Computed values

pyrite-type GeO$_2$, at a pressure of 3 GPa / PBE0@PBE / computed bandgap 3.62 eV [lab value: GeO2 (rutile, P42/mnm) at ambient pressure: band gap = 4.68 eV (10 K, optical absorption)]
PbZrSr$_2$O$_6$ (space group P4mm) / HSE03 / computed bandgap 1.62 eV
BiI$_3$, 2D slab / revPBE / computed bandgap 2.64 eV
As$_2$Te$_3$, 2D slab, isotropic in-plane strain of -0.8% / r2SCAN+D3(BJ) / computed bandgap 0.78 eV
rock-salt AgCl (space group Fm-3m), +3% biaxial strain in the (110) plane, other dimensions held / GW (G0W0 from PBE) / computed bandgap 2.10 eV [lab value: unstrained AgCl (rock salt, Fm-3m): band gap = 3.25 eV (indirect)]
SrGeCO (space group P3m1), in the SrSnCO lattice / WC / computed bandgap 0.00 eV
ZnCdMgO$_3$ (space group P3m1), under uniaxial strain of +1.5% in the [1$\bar{1}$00] direction / GLLB-SC / computed bandgap 2.47 eV
SnHfSrBaO$_6$ (space group F$\bar{4}$3m) / LDA / computed bandgap 4.12 eV
CuCl, 2D slab / PBEsol / computed bandgap 1.47 eV
ordered W$_{0.5}$Mo$_{0.5}$Si$_2$ (space group Cmmm), under biaxial strain of -3% in the (100) plane / LDA / computed bandgap 0.00 eV
cubic spinel Ga$_2$ZnO$_4$ / TASK / computed bandgap 3.88 eV
Ga$_2$In$_2$P$_3$As (space group R3m), under uniaxial strain of +3% in the [0001] direction, other dimensions fixed / r2SCAN / computed bandgap 0.34 eV
Ag$_2$KSbTe$_4$ (space group I$\bar{4}$2m) / LDA / computed bandgap 0.18 eV
SnSi5Ge6 (space group C2), +2% uniaxial strain along [010] / HSE06@PBE / computed bandgap 0.87 eV
cubic double perovskite BiNaCs$_2$I$_6$, (111) in-plane biaxial strain of +1.5%, no out-of-plane cell relaxation / GLLB-SC / computed bandgap 4.02 eV
wurtzite AlSb, under biaxial strain of +1.5% in the (0001) plane / HSE06@PBE / computed bandgap 1.40 eV [lab value: unstrained AlSb (phase not stated): band gap = 1.6 eV (indirect, conduction minimum at X)]
NbW3Se8 (space group Pmm2), -3% uniaxial strain along [100] / PBE+D3(BJ) / computed bandgap 0.00 eV
CdCl2-type NiCl$_2$ (space group R$\bar{3}$m), under biaxial strain of -1.5% in the (0001) plane / B3LYP / computed bandgap 3.82 eV [lab value: unstrained NiCl2 (R-3m): band gap = 4.7 eV]
beta-Li$_3$N / PBE / computed bandgap 1.26 eV [lab value: Li3N (hexagonal alpha-Li3N, P6/mmm): band gap = 2.18 eV (single crystal, optical measurement)]
Ti$_2$WHfO$_8$ (space group P$\bar{4}$m2), under biaxial strain of +2% in the (110) plane / PBEsol / computed bandgap 0.00 eV
MoNbW$_2$Ge$_2$Si$_6$ (space group Pm), under biaxial strain of -1% in the (001) plane / PBEsol / computed bandgap 0.00 eV
ordered Ge$_{0.375}$Si$_{0.625}$ (space group Cm), under uniaxial strain of +1.5% in the [100] direction / PBEsol / computed bandgap 0.27 eV
Ga$_2$Sc$_5$N$_7$ (space group R$\bar{3}$m) / PBE / computed bandgap 0.62 eV
GeSi$_2$ (space group Cm), under biaxial strain of -0.75% in the (001) plane / HSE06@PBE / computed bandgap 0.95 eV